Calculations on GaF3 [R-3c] with HSE06@PBE yield a computed bandgap energy of 7.4 eV. When GaF3 (R-3c) is measured, the band gap is 9.6 eV (rhombohedral).
Calculations on ScAlN2 [P3m1] with GW (G₀W₀@PBEsol) yield a computed bandgap energy of 4.1 eV.
Calculations on InAl2BN4 [Cm] with PBE+D3(BJ) yield a computed bandgap energy of 1.6 eV.
With PBE, we obtain for ordered Ti0.5Zr0.5O2 [I-4m2, No. 119] (in the HfZrO4 lattice) a computed bandgap energy of 2.1 eV. When unstrained Ti0.5Zr0.5O2 (alloy, Pbcn) is measured, the band gap is 3.65 eV (diffuse reflectance at room temperature).
With r²SCAN, we obtain for InGa3Al2P6 [P3m1, No. 156] a computed bandgap energy of 1.4 eV.
With r²SCAN+SOC, we obtain for ZnGeN2 [Ima2] (remark: doubtful: the gap is so narrow that the bands may be crossed or inverted) a computed bandgap energy of 0.1 eV. In experiments on ZnGeN2 (Pna21), the band gap is 3.2 eV.
Calculations on wurtzite GaP [P63mc] with GW (G₀W₀@PBE) yield a computed bandgap energy of 1.9 eV. Measurements on GaP (P63mc) find a band gap of 2.19 eV (nanostructure, film, 10 K, photoluminescence excitation).
With revPBE, we obtain for RuIr [Cmmm, No. 65] a computed bandgap energy of 0.0 eV.
Calculations on Al2GaP3 [P3m1, No. 156] with SCAN yield a computed bandgap energy of 1.9 eV.
With rev-vdW-DF2, we obtain for ordered Ge0.875Si0.125C [P3m1, No. 156] a computed bandgap energy of 0.0 eV.
With LDA, we obtain for Mo2SSe3 [P3m1] (+1% biaxial strain in the (0001) plane) a computed bandgap energy of 0.6 eV.
With r²SCAN0, we obtain for cinnabar-type CdTe [P3121] (-1.5% biaxial strain in the (0001) plane) (remark: doubtful: the step to a band edge, which was taken from another method's bands, may not hold here) a computed bandgap energy of 1.8 eV. When unstrained CdTe (zinc blende, F-43m) is measured, the band gap is 1.5 eV.
Calculations on a two-dimensional (2D) nanosheet of ordered In0.75Ga0.25Se with MS2 yield a computed bandgap energy of 1.7 eV.
Calculations on GaAl3B2P6 [Cm] (-4.5% biaxial strain in the (100) plane) with HSE06@PBE yield a computed bandgap energy of 1.2 eV.
With HSE06@PBE, we obtain for In2PBr [R3m, No. 160] a computed bandgap energy of 1.7 eV.
With HSE06, we obtain for GaAl4P5 [I-4m2] (+1% biaxial strain in the (001) plane) a computed bandgap energy of 2.2 eV.
Calculations on SnNbS2Se2 [P3m1, No. 156] (pressurized to 4 GPa) with PBE+D3(BJ) yield a computed bandgap energy of 0.0 eV.
Calculations on ordered CdS0.5Se0.5 [P4/mmm, No. 123] with optB88-vdW yield a computed bandgap energy of 0.0 eV.
With revTPSS, we obtain for CsBa2AsCl2 [P-6m2, No. 187] (+1.5% strain applied along the [11-20] axis) a computed bandgap energy of 1.2 eV.
Calculations on GaBi [P63/mmc, No. 194] with WC yield a computed bandgap energy of 0.0 eV.
Calculations on MoSTe [R3m, No. 160] (biaxially strained by +1.5% in the (0001) plane) with GW (G₀W₀@PBE) yield a computed bandgap energy of 0.6 eV.
With RPBE, we obtain for PbSi [Fm-3m] a computed bandgap energy of 0.0 eV.
Calculations on TlSe-type TlInS2 [I4/mcm] with PBEsol yield a computed bandgap energy of 0.7 eV. In experiments on TlInS2 (C2/c), the band gap is 2.2 eV (indirect).
Calculations on InGaO3 [R32, No. 155] with revPBE yield a computed bandgap energy of 1.8 eV. As measured, InGaO3 (β-Ga2O3 type, C2/m) has a band gap of 3.3 eV (approximate).